Computed values

| Compound | Space group | System | Method | Remark | Result | lab value |
|---|---|---|---|---|---|---|
| Ir2Cu3Al3 | P3m1 | - | PBEsol | - | density of states within about 0.4 eV of the Fermi energy 0.371 states/eV per atom | - |
| Al2GaN3 | Cc, no. 9 | - | HSE06 | - | theoretical Eg 4.57 eV | Al2GaN3 (alloy, P63mc): band gap = 4.87 eV (film, optical transmittance and reflectance) |
| GeSi2Sn2 | P-1, no. 2 | substitutional Pb impurity at the Sn site (next to 1 Ge, 2 Si and 1 Sn), 1 of 12 replaced | PBEsol | - | cell length a 4.170 Å; b 5.965 Å; lattice constant c 11.02 Å; mean distance between the dopant and its 4 nearest neighbours 2.712 Å; per-atom volume change ΔV/V0 0.578 % | - |
| SnS | P4/m | Se substituting for S (site 1 of 2), 1 in 16 | rev-vdW-DF2 | doubtful: it includes the strain energy of another functional's geometry | substitution energy E_sub 0.23 eV | - |